Formula & Symmetry & Case & Functional & Remark & Result & experiment \\
\hline
Cd$_2$B$_9$N$_9$ & #10 & wavelength: 633, thickness: 10 & r2SCAN, from the optical spectrum & - & intraband plasma frequency 4.21 eV & - \\
Bi$_2$Ti$_2$O$_7$ & #227 & - & r2SCAN+rVV10 & - & net magnetization 0.00 μB per atom & - \\
γ-GeTe & Pnma & - & r2SCAN+rVV10 & - & volume 26.7 Å³ per atom & GeTe (Fm-3m): volume 27.27 Å³/atom (diffraction) \\
CoAlO3 & R-3 & - & r2SCAN meta-GGA & - & net magnetization 0.00 μB per atom & - \\
Zr$_6$AsS$_4$ & #12 & - & r2SCAN meta-GGA & the magnetic order is undecided & site magnetic moment (max.) 0.09 μ_B; saturation magnetisation μ_0M_s 0.04 T; absolute spin polarisation at the Fermi level 32 %; energy by which FM order is favored over the best competing order 2 meV per magnetic atom & - \\
Y$_2$S$_3$ & #62 & - & r2SCAN+rVV10 & - & rigidity modulus 47 GPa; Young's modulus (Y) 119 GPa & - \\
BeW$_6$O$_{12}$ & #1 & - & r2SCAN meta-GGA & - & formation enthalpy -2.10 eV per atom & - \\
HfTaN$_2$ & #57 & - & r2SCAN meta-GGA & - & relative spread of the superconducting gap Δ$_k$ across the Fermi surface in r2SCAN 58 %; r2SCAN superconducting coherence length in the clean limit 485 nm; London penetration depth λ$_L$ in the clean limit 59 nm; electron–phonon coupling constant times mean square phonon energy in r2SCAN 603 meV²; r2SCAN logarithmically averaged phonon energy ħω_log 24.6 meV & - \\
InF$_3$ & #63 & - & r2SCAN meta-GGA & - & bulk modulus B 22 GPa & - \\
Ba$_2$ZnSe$_3$ & #62 & temperature: 300, bands: hse06, carriers: holes, doping: 19 & AMSET (r2SCAN's bands fitted to HSE06's, with spin-orbit coupling) & - & hole mobility at room temperature (AMSET) 10 cm²/(V s); μ$_h$ (AMSET, 300 K, second-best axis) 11 cm²/(V s); polar optical phonon (POP) fraction of intrinsic hole scattering at room temperature 99 %; polar optical phonon scattering rate of holes in the pure crystal at room temperature 198.7 per ps; hole mobility at p = 10¹⁹ cm⁻³ and 300 K (AMSET) 18 cm²/(V s); AMSET-predicted p-type electrical conductivity at a carrier density of 10¹⁹ cm⁻³ and T = 300 K 29 S/cm & - \\
KNaLiAs & #160 & - & HSE06 hybrid DFT & - & calculated E$_g$^dir 0.80 eV & - \\
Sr3PbHf4Ge4O20 & P2 & - & r2SCAN meta-GGA & - & formation enthalpy -2.88 eV per atom & - \\